Calculated properties

- Mg2VO3 (space group Ibam): r2SCAN+U V/N 9.6 Å³/atom
- GeMoSe5 (space group Pc): r2SCAN+rVV10 V/N 26.2 Å³/atom
- Sc4Mg3Ag3 (space group P4/mmm): r²SCAN V/N 20.9 Å³/atom
- Y2TiSnO6 (space group P21/m): r2SCAN+rVV10 V/N 14.1 Å³/atom
- Ba2NiPdO5 (space group C2/m): r2SCAN+U V/N 15.3 Å³/atom
- Co4PdS5 (space group I-4): r²SCAN V/N 17.7 Å³/atom
- SnGeC (space group Cmmm): r²SCAN V/N 22.9 Å³/atom
- MoCrRu4ZnAl (space group P4/mmm): PBEsol V/N 13.4 Å³/atom
- FeScSe3 (space group Cmme): r2SCAN+rVV10 V/N 23.3 Å³/atom
- Co19NiAl15 (space group I4): r²SCAN V/N 11.4 Å³/atom
- Ti2FeCoSi (space group Cm): r²SCAN V/N 13.1 Å³/atom
- Mn2FeAl3 (space group P-3m1): PBEsol V/N 12.1 Å³/atom
- Hg3Cd4Te6I2 (space group P3m1): r2SCAN+rVV10 V/N 35.5 Å³/atom
- YPtGe (space group Pnma): r²SCAN V/N 19.4 Å³/atom
- CrTiO3 (space group P-1): r2SCAN+U V/N 10.2 Å³/atom
- CaAl4As4S (space group P3m1): r²SCAN V/N 23.1 Å³/atom
- SnIrO4 (space group P21/c): r2SCAN+rVV10 V/N 11.2 Å³/atom
- ZnSc2CrO6 (space group C2/c): r2SCAN+U V/N 11.1 Å³/atom
- AlSiSe3 (space group P-31m): r2SCAN+rVV10 V/N 22.8 Å³/atom
- Ga2Te3 (space group Imm2): r2SCAN+rVV10 V/N 31.3 Å³/atom
- VAs2O6 (space group P1): r2SCAN+U V/N 10.2 Å³/atom
- AuBO2 (space group P21): r²SCAN V/N 10.9 Å³/atom
- CO2 phase I: r²SCAN V/N 14.5 Å³/atom; vs experiment: volume = 14.82 Å³/atom (150 K, diffraction)
- B1 MgTe, ISPIN = 1: r²SCAN V/N 26.3 Å³/atom; vs experiment: MgTe (P63mc): volume = 32.42 Å³/atom (diffraction)